powellite (CaMoO₄), biaxially strained by +1% in the (001) plane by HSE06@PBE -> computed smallest direct gap 5.222 eV; vs expt.: unstrained CaMoO4 (I41/a): band gap 4.76 eV (single crystal, optical absorption edge)